Computed values

According to vdW-DF-cx, the (100) facet of Sr4BiSb [I4mm] (d_slab = 5.0 Å) has an ionization energy of 0.79 eV.

According to HSE06, a neutral sulfur-on-selenium antisite defect in a sheet of HfSSe (cell size N_atoms = 36) has an ionization energy of 6.44 eV.

At the r²SCAN+rVV10 level, an ultrathin sheet of 2H-WSSe (2-layer stack) (remark: doubtful) shows an ionization energy of 4.54 eV.

At the LDA level, the (010) surface of brookite TiO2 [Pbca] (4.6 Å film) shows an ionization energy of 8.39 eV. Measurements on TiO2 (anatase, I41/amd) find an ionisation energy of 7.3 eV (valence band maximum relative to vacuum).

According to LDA, the (001) facet of ordered Zr0.5Ti0.5O2 [P2/c] (d_slab = 10.3 Å) has an ionization energy of 6.32 eV.

According to LDA, the (10-10) surface of wurtzite InAs [P63mc] (11.3 Å film) has an ionization energy of 5.10 eV. Experiment gives InAs (F-43m) an ionisation energy of 5.31 eV (photothreshold).

According to r²SCAN, S substituting for Cl in a sheet of CdCl2 (1 in 24) (remark: doubtful) has an ionization energy of 7.81 eV.

According to GGA-PBEsol, a neutral tellurium-on-selenium antisite defect in a sheet of SbInSeTe2 (cell size N_atoms = 35) (remark: doubtful) has an ionization energy of 4.80 eV.

According to r²SCAN+D3(BJ)-ATM, a sheet of 3R-WS2 [R3m] (2 layers) has an ionization energy of 5.48 eV. When WS2 (R3m) is measured, the ionisation energy is 5.74 eV (film, 1 layer).

According to HSE06@PBE, a (10-10) film of Mg2ZnO3 (about 10 Å thick ({211} on the underlying cubic axes), with Ca for the outermost Mg) has an ionization energy of 4.22 eV.

At the PBE+D3 level, a sheet of 1T-SnSe2 [P-3m1] (3 layers) shows an ionization energy of 6.03 eV.

At the PBE+D3(BJ) level, an ultrathin sheet of ordered Mo0.5W0.5S2 [C2/m] (thickness 1 layer) shows an ionization energy of 5.77 eV.

According to PBE+D3(BJ), an ultrathin sheet of Hg2GeO4 [Fddd] (thickness 1 layer) has an ionization energy of 6.84 eV.

At the AM05 level, the (110) facet of rock-salt BaO (d_slab = 11.7 Å) shows an ionization energy of 2.01 eV. Experiment gives BaO (Fm-3m) an ionisation energy of 5 eV (photoemission threshold).

At the GGA-PBE level, a slab model of the (11-20) surface of Al2CTe (~7 Å thick, indexed on the ordered crystal's axes, outermost Te replaced by S) shows an ionization energy of 5.12 eV.

According to HSE06@PBE, the (010) facet of LaLuO3 [P21/m] (d_slab = 7.5 Å) (remark: doubtful: the cells may differ in a second way, such as a distortion that only some of them made, so their differences needn't come from the stated change) has an ionization energy of 5.68 eV.

At the r²SCAN+D3(BJ) level, the (010) facet of M'-YTaO4 (d_slab = 11.1 Å) shows an ionization energy of 7.89 eV.

At the LDA+SOC level, an ultrathin sheet of 3R-MoSSe [R3m] (2-layer stack) (remark: doubtful) shows an ionization energy of 4.74 eV.

According to HSE06, the (100) surface of Ga2S3 [Imm2] (5.4 Å film) has an ionization energy of 6.83 eV.

At the PBE+D3(BJ) level, the (11-20) facet of LaAgO2 [P63/mmc] (d_slab = 7.7 Å) shows an ionization energy of 4.11 eV.

At the rSCAN level, a sheet of 4H-SnS2 [P63mc] (4 layers) shows an ionization energy of 7.06 eV. As measured, SnS2 (P-3m1) has an ionisation energy of 6.44 eV (single crystal, 300 K, slight surface contamination, possible band bending, XPS).

According to GGA-PBEsol, the (100) facet of ordered Ge0.5Si0.5O2 [P-421m] (d_slab = 8.7 Å) has an ionization energy of 8.37 eV.

At the GGA-PBE level, the (100) facet of BaHCl [P4/nmm] (d_slab = 8.8 Å) shows an ionization energy of 4.97 eV.

According to GGA-PBEsol, the (11-20) facet of ordered Cd0.5Zn0.5S [P3m1] (d_slab = 7.9 Å) has an ionization energy of 6.14 eV.